First-principles data

r2SCAN+D4 gives monoclinic Cl₆O₂PSb (C2/m, #12) a ΔEf of -1.3 eV per atom.
Experimentally, PrCd2 (P-3m1) has a formation enthalpy of -138 kJ/mol (298 K, solution calorimetry in liquid Sn). DFT-PBE gives PrCd2 (Fd-3m) a ΔEf of -0.3 eV per atom.
r2SCAN+U gives rhombohedral Fe₂Fr₂O₁₃U₃ (R3̄m, #166) a ΔEf of -2.6 eV per atom.
r2SCAN+rVV10 predicts that monoclinic Cl₂HfN₂Ti (P2₁/m, #11) has a ΔEf of -2.0 eV per atom.
DFT-r2SCAN predicts that tetragonal La₅NaS₈ (I4̄, #82) has a ΔEf of -2.4 eV per atom.
r2SCAN+rVV10 gives orthorhombic Cl₄HgNaRb (Ama2, #40) a ΔEf of -1.6 eV per atom.
DFT-r2SCAN gives monoclinic CrHf₂Mn₂N₅ (C2/m, #12) a ΔEf of -1.2 eV per atom.
HSE06+D3 gives cubic Cl₃NiTl (Pm3̄m, #221) a ΔEf of -1.2 eV per atom.
DFT-PBE predicts that monoclinic AcCsI₄ (P2/c, #13) has a ΔEf of -1.6 eV per atom.
DFT-r2SCAN gives monoclinic HfO₄Sr₂ (P2₁/c, #14) a ΔEf of -3.4 eV per atom.
DFT-r2SCAN gives BaVS3 (P21/c) a ΔEf of -1.6 eV per atom.
DFT-r2SCAN gives tetragonal Co₂KS₂ (I4/mmm, #139) a ΔEf of -0.7 eV per atom.
DFT-r2SCAN gives tetragonal I₄K₂Pb (I4/mmm, #139) a ΔEf of -1.3 eV per atom.
DFT-r2SCAN gives hexagonal C₄MoW₃ (P6̄m2, #187) a ΔEf of -0.2 eV per atom.
In the lab, ClLi (Fm-3m) shows a formation enthalpy of -408.6 kJ/mol (298 K). DFT-r2SCAN predicts that tetragonal ClLi (P4₂/mnm, #136) has a ΔEf of -2.1 eV per atom.
Measurements on YOF (R-3m) find a formation enthalpy of -4.266 eV/atom (powder, 298 K, oxide melt drop solution calorimetry). r2SCANh predicts that rhombohedral YOF (R-3m) has a ΔEf of -4.2 eV per atom.